DFT results

At the LDA level, orthorhombic dicobalt silicide (FM state) (remark: doubtful: it includes the strain energy of another functional's geometry) shows a formation energy of -0.45 eV/atom. When Co2Si (Pnma) is measured, the formation enthalpy is -123 kJ/mol (give or take 0.021, at 298 K, by Knudsen effusion mass spectrometry).
According to PBEsol, Ba2BiTaO6 (space group R-3) (biaxially strained by +1.6% in the (0001) plane) (remark: doubtful) has a directional harmonic mean hole mass ⟨1/mh*⟩⁻¹ of 0.442 mₑ and an elastic strain energy of 5.719 meV/atom.